Simulation summary

r2SCAN gives Nb1 W4 [R-3m] a volume of 16.2 Å³/atom.
r2SCAN predicts that Al1 Co1 Ni2 Si5 [C2/c] has a volume of 13.0 Å³/atom.
r²SCAN+rVV10 gives AgPF6 [Fm-3m] a volume of 16.5 Å³/atom.
r2SCAN gives Cu2InBS4 [I-42m] a volume of 17.2 Å³/atom.
r2SCAN gives Ba7 N8 O16 Ta8 Ti1 [Pm] a volume of 14.1 Å³/atom.
r2SCAN predicts that Ba5 In5 O12 [P-1] has a volume of 17.0 Å³/atom.
r2SCAN gives Ge1 Nd1 Rh2 Si1 [P4/mmm] a volume of 17.5 Å³/atom.
r²SCAN+rVV10 gives Ag1 Cs2 Nb1 Se4 [Fddd] a volume of 34.5 Å³/atom. Experiment gives it a volume of 34.89 Å³/atom (diffraction).
r2SCAN gives MgSc2Te4 [Fd-3m] a volume of 31.7 Å³/atom.
r2SCAN gives Cr1 Mn31 N32 [I4/mmm] a volume of 9.2 Å³/atom.
r2SCAN predicts that Al1 Nd1 Ni1 [P-62m] has a volume of 19.3 Å³/atom.
r2SCAN predicts that Mg2 Sr2 Zn15 [R-3m] has a volume of 17.1 Å³/atom.
r2SCAN gives Ba7 Ca1 Ga32 O56 [C2] a volume of 14.8 Å³/atom.
HSE06 predicts that Au2 Mg1 O16 S4 [Fdd2] has a volume of 14.0 Å³/atom.
r2SCAN gives Mg7GaV8O16 [P-1] a volume of 9.8 Å³/atom.
r²SCAN0 gives ordered Hf0.0625Zr0.9375O2 [P1] a volume of 11.1 Å³/atom.